{"formula": "Ta2Rh", "sg": "I4/mcm", "xc": "DFT-PBEsol", "bulk modulus [GPa]": 242}
{"formula": "monoclinic CaCu2Sn2", "sg": "#12", "xc": "DFT-HSE06", "bulk modulus [GPa]": 64}
{"formula": "orthorhombic B3P2N", "sg": "#63", "xc": "DFT (LDA)", "bulk modulus [GPa]": 92}
{"formula": "tetragonal MgHg2Zn2Te5", "sg": "#119", "xc": "DFT-PBEsol", "bulk modulus [GPa]": 44}
{"formula": "trigonal Y2Cu2GeSn", "sg": "#156", "xc": "DFT-PBEsol", "bulk modulus [GPa]": 93}
{"formula": "trigonal Ni8LiCu3", "sg": "#164", "xc": "PET-OMat-S (machine-learned potential)", "bulk modulus [GPa]": 167}
{"formula": "Zr2InAl", "sg": "P4/mmm", "xc": "PET-OMAD-S (machine-learned potential)", "bulk modulus [GPa]": 103}
{"formula": "VMoN2", "sg": "Amm2", "xc": "DFT-PBEsol", "bulk modulus [GPa]": 371}
{"formula": "orthorhombic Al3BP2As2", "sg": "#25", "xc": "DFT-PBEsol", "bulk modulus [GPa]": 90}
{"formula": "monoclinic BaMnSO", "sg": "#11", "xc": "DFT-PBEsol", "bulk modulus [GPa]": 65}
{"formula": "rhombohedral WAg5", "sg": "#155", "xc": "SOGGA", "bulk modulus [GPa]": 159}
{"formula": "Mg2Zn4S2Te3Se", "sg": "C2", "xc": "DFT-PBEsol", "bulk modulus [GPa]": 54}
{"formula": "TiTa4", "sg": "R-3m", "xc": "MACE-MPA-0 (machine-learned potential)", "bulk modulus [GPa]": 167}
{"formula": "tetragonal BaMgInSn2", "sg": "#119", "xc": "DFT-PBEsol", "bulk modulus [GPa]": 40}
{"formula": "tetragonal calcium silicon nitride (CaSiN2)", "sg": "#122", "xc": "PET-OMat-S+D3(BJ) (machine-learned potential)", "bulk modulus [GPa]": 137}
{"formula": "tetragonal gallium monophosphide (GaP)", "sg": "#107", "xc": "DFT-PBEsol", "bulk modulus [GPa]": 88, "experiment": "GaP (F-43m): bulk modulus 88.7 GPa"}
{"formula": "cubic CaLaPb6", "sg": "#225", "xc": "DFT-PBEsol", "bulk modulus [GPa]": 49}
{"formula": "rhombohedral InGa3Al4As8", "sg": "#160", "xc": "MACE-MPA-0 (machine-learned potential)", "bulk modulus [GPa]": 70}
{"formula": "triclinic Al4TeSeS2Br4", "sg": "#1", "xc": "optB88-vdW", "bulk modulus [GPa]": 16}
{"formula": "cubic LiMgPtBi", "sg": "#216", "xc": "PET-MAD-S 1.6 (machine-learned potential)", "bulk modulus [GPa]": 71}
{"formula": "tetragonal AuAl4Si", "sg": "#123", "xc": "DFT-PBEsol", "bulk modulus [GPa]": 98}
{"formula": "SrSc2HfO6", "sg": "P-3m1", "xc": "DFT-PBEsol", "bulk modulus [GPa]": 153}
{"formula": "monoclinic Sr3In2As4", "sg": "#12", "xc": "PET-OMat-S (machine-learned potential)", "bulk modulus [GPa]": 33}
{"formula": "monoclinic ordered AlP0.8Sb0.2", "sg": "#8", "xc": "MACE-MPA-0 (machine-learned potential)", "bulk modulus [GPa]": 87}
{"formula": "HfSiGe2O8", "sg": "P2/m", "xc": "DFT-PBEsol", "bulk modulus [GPa]": 241}
{"formula": "cubic Ti6In2O", "sg": "#225", "xc": "DFT-PBEsol", "bulk modulus [GPa]": 139}
{"formula": "Na2BaSnCl6", "sg": "R3", "xc": "B3LYP+SOC", "bulk modulus [GPa]": 17}
{"formula": "trigonal MgCd2Zn3O6", "sg": "#156", "xc": "DFT-PBEsol", "bulk modulus [GPa]": 121}
{"formula": "KIrS2", "sg": "P63/mmc", "xc": "DFT-PBEsol", "bulk modulus [GPa]": 77}
{"formula": "monoclinic NbMo", "sg": "#12", "xc": "DFT-PBEsol", "bulk modulus [GPa]": 231}
{"formula": "orthorhombic ordered BaSe0.75Te0.25", "sg": "#47", "xc": "MACE-MPA-0 (machine-learned potential)", "bulk modulus [GPa]": 36}
{"formula": "hexagonal SrLiSb", "sg": "#187", "xc": "DFT-PBEsol", "bulk modulus [GPa]": 34}